- defect stannite zinc indium selenide in I-42m, #121: r²SCAN volume 27.6 A^3/atom; vs experiment: ZnIn2Se4 (I-4): volume 26.60 Å³/atom (diffraction)
- Fe3Al2Sn in P-3m1: LDA net magnetization 0.15 Bohr magnetons per atom
- tetragonal magnesium scandium silicide MgScSi<sub>2</sub> in P4/mmm, #123, on the lattice of MgScGe2: r²SCAN+D3(BJ)-ATM electronic DOS in a window of about ±0.2 eV centered on the Fermi energy 0.472 states/eV per atom
- cubic SrLaIr<sub>4</sub> intermetallic in F-43m, #216: r²SCAN electronic DOS in a window of about ±0.2 eV centered on the Fermi energy 0.954 states/eV per atom, isotropic shear modulus μ (Hill approximation) 53.36 GPa, isotropic Young's modulus in the Voigt–Reuss–Hill (VRH) scheme 145.3 GPa, elastic tensor component C<sub>11</sub> 236.6 GPa, elastic tensor component C<sub>12</sub> 143.3 GPa, elastic tensor component C<sub>44</sub> 58.40 GPa
- MnCo in Pm-3m, +2.4% biaxial strain in the (110) plane: optB88-vdW net magnetization 2.03 Bohr magnetons per atom
- tetragonal CaY<sub>2</sub>Au<sub>3</sub> intermetallic in P4/mmm, #123: HISS electronic DOS in a window of about ±0.2 eV centered on the Fermi energy 0.507 states/eV per atom
- cubic francium scandium indium iodide Fr<sub>2</sub>ScInI<sub>6</sub> in Fm-3m, #225: HSE E<sub>f</sub> -1.42 eV per atom
- rhombohedral zirconium chromium nitride Zr<sub>2</sub>CrN in R-3m, #166: HSE electronic DOS in a window of about ±0.2 eV centered on the Fermi energy 0.395 states/eV per atom, spin polarization near E<sub>F</sub> 12.52 %, largest local spin magnetic moment μ<sub>spin</sub> 4.262 μB
- tetragonal potassium sodium indium silicide KNaIn<sub>2</sub>Si<sub>2</sub> in P4mm, #99: HSE E<sub>f</sub> 0.04 eV per atom
- rhombohedral cesium copper chloride CsCuCl<sub>2</sub> in R-3m, #166: HSE ρ 2.355 g/cm3, mean distance to the closest neighbouring atom 2.458 angstrom, length of lattice vector a 5.441 angstrom, lattice parameter c 22.06 angstrom, average nearest-neighbor distance at the 2-coordinate Cu site 2.107 angstrom
- tetragonal zirconium ruthenium silicide ZrRu<sub>4</sub>Si<sub>3</sub> in P4/mmm, #123: MACE-MPA-0 (machine-learned potential) (remark: without LO-TO splitting) ω<sub>max</sub>(Γ) 391 cm-1
- orthorhombic HfSi<sub>2</sub>C<sub>3</sub> in Imm2, #44: HSE calculated band gap 1.22 eV